{"compound": "MnSn intermetallic", "space_group": "P4/nmm, #129", "system": "(102) surface plane", "method": "r2SCAN meta-GGA", "γ_surf [J/m2]": 0.73}
{"compound": "HfAu3", "space_group": "Pmmn", "method": "r2SCAN meta-GGA", "crystal density [g/cm³]": 17.79, "energy above the convex hull of competing phases [meV atom⁻¹]": -13, "N(E_F) [per eV per atom]": 0.41}
{"compound": "Y4Rh7As6", "space_group": "Im-3m", "method": "the RPA on formation and cohesion (on r2SCAN's orbitals)", "remark": "from grey As", "formation energy in the random phase approximation [eV/atom]": -1.08}
{"compound": "lithium barium phosphide (Li2BaP2)", "space_group": "I4/mmm, #139", "method": "r2SCAN+rVV10", "shear modulus G [GPa]": 44, "Young's modulus of elasticity [GPa]": 102}
{"compound": "γ-In2Se3", "space_group": "P61", "method": "r2SCAN+rVV10", "shear modulus G [GPa]": 14, "Young's modulus of elasticity [GPa]": 35}
{"compound": "Ti2VIn intermetallic", "space_group": "P4/mmm, #123", "method": "DFT (PBEsol)", "net magnetization [μB per atom]": 0.00}
{"compound": "Ti3Mn intermetallic", "space_group": "Immm, #71", "method": "r2SCAN+DMFT at 600 K with a fixed double counting, paramagnetic", "E_g (DMFT, paramagnetic) [eV]": 0.0, "m*/m_DFT from DMFT": 1.10, "Sommerfeld constant per formula unit calculated within DMFT [mJ/(mol K²)]": 6.5, "largest instantaneous local magnetic moment along one axis from DMFT [Bohr magnetons]": 1.73, "maximum persistent local moment μ_loc (one Cartesian component, paramagnetic DMFT) [Bohr magnetons]": 0.10}
{"compound": "Sc3Ni3Ga intermetallic", "space_group": "Cmcm, #63", "system": "(112) surface plane, spin polarisation off", "method": "r2SCAN meta-GGA", "γ_surf [J/m2]": 1.61}
{"compound": "lithium iron titanium oxide (Li2FeTiO4)", "space_group": "Cm, #8", "method": "HSE06 hybrid DFT", "calculated smallest direct band-gap energy E_g,dir [eV]": 2.05, "crystal density [g/cm³]": 4.11}
{"compound": "rock-salt SnSe", "space_group": "Fm-3m, #225", "system": "(110) surface plane", "method": "r2SCAN+rVV10", "γ_surf [J/m2]": 0.36}
{"compound": "POBr2F", "space_group": "Pnma", "system": "(210) surface", "method": "r2SCAN+rVV10", "γ_surf [J/m2]": 0.10}
{"compound": "Nd2Zr3O8Br2", "space_group": "Pbcn, #60", "method": "r2SCAN+rVV10", "shear modulus G [GPa]": 43, "Young's modulus of elasticity [GPa]": 109}
{"compound": "orthorhombic LaCrO3", "expt.": "formation enthalpy = -1536 kJ/mol (298.15 K, from solid-state cell emf measured at 875-1175 K)", "method": "r2SCAN meta-GGA", "formation enthalpy [eV/atom]": -3.19}
{"compound": "HfGe2O6", "space_group": "C2/c, #15", "method": "r2SCAN meta-GGA", "formation enthalpy [eV/atom]": -2.42}
{"compound": "Th2B2C3", "space_group": "C2/m, #12", "method": "r2SCAN meta-GGA", "crystal density [g/cm³]": 9.00, "energy above the convex hull of competing phases [meV atom⁻¹]": -24, "crystal binding energy relative to isolated atoms [eV/atom]": 7.27, "N(E_F) [per eV per atom]": 0.16}
{"compound": "LiBO2", "space_group": "P2_1/c, #14", "method": "r2SCAN meta-GGA", "net magnetization [μB per atom]": 0.00}
{"compound": "LiCuGe", "space_group": "P-6m2", "system": "(10-11) surface", "method": "r2SCAN meta-GGA", "γ_surf [J/m2]": 0.71}
{"compound": "lithium barium selenide (Li2BaSe2)", "space_group": "I4/mmm, #139", "method": "r2SCAN meta-GGA", "shear modulus G [GPa]": 24, "Young's modulus of elasticity [GPa]": 60}
{"compound": "vanadium palladium carbide (V2PdC)", "space_group": "P6_3/mmc, #194", "method": "r2SCAN meta-GGA", "net magnetization [μB per atom]": 0.00}
{"compound": "Cs2HfS3", "space_group": "Cmcm", "method": "the RPA on formation and cohesion (on r2SCAN's orbitals)", "formation energy in the random phase approximation [eV/atom]": -1.75}
{"compound": "strontium manganese antimonide (SrMn2Sb2)", "space_group": "I4/mmm, #139", "method": "HSE06 hybrid DFT", "calculated smallest direct band-gap energy E_g,dir [eV]": 1.23}
{"compound": "PtSiSb", "space_group": "Pbca, #61", "method": "r2SCAN+rVV10", "shear modulus G [GPa]": 88, "Young's modulus of elasticity [GPa]": 218}
{"compound": "copper chromium oxide (Cu6CrO8)", "space_group": "Fm-3m, #225", "method": "r2SCAN+U+rVV10", "formation enthalpy [eV/atom]": -0.93}
{"compound": "Bi4SeS2", "space_group": "R-3m, #166", "method": "r2SCAN+rVV10", "compression modulus [GPa]": 39}
{"compound": "Na2H(BH4)", "space_group": "R3m, #160", "method": "HSE06 hybrid DFT", "calculated E_gap [eV]": 4.74}
{"compound": "monticellite (CaMgSiO4)", "method": "r2SCAN meta-GGA", "net magnetization [μB per atom]": 0.00}
{"compound": "PbI2Cl2", "space_group": "C2/c, #15", "method": "HSE06 hybrid DFT", "calculated smallest direct band-gap energy E_g,dir [eV]": 2.00, "calculated E_gap with SO coupling [eV]": 1.79}
{"compound": "RbLiS", "space_group": "P4/nmm", "method": "AFQMC on cohesion (with the RPA's size correction)", "cohesive energy from auxiliary-field quantum Monte Carlo [eV/atom]": 3.24, "correlation share of E_coh [%]": 34}
{"compound": "chalcopyrite MgSiAs2", "space_group": "I-42d, #122", "system": "(102) surface plane", "method": "r2SCAN+rVV10", "γ_surf [J/m2]": 0.87}
{"compound": "CuNi9O10", "space_group": "P-1", "method": "spin-polarised G0W0 from HSE06", "height of the lowest empty d state above the conduction band bottom from one-shot GW on top of HSE06 [eV]": 0.00}
{"compound": "HfNb6Mo2 intermetallic", "space_group": "C2/m, #12", "system": "(310) surface plane", "method": "r2SCAN meta-GGA", "work function Φ [eV]": 4.51}
{"compound": "Ca2H3Br", "space_group": "P-3m1, #164", "system": "(10-11) surface plane", "method": "r2SCAN meta-GGA", "ionisation energy [eV]": 4.12}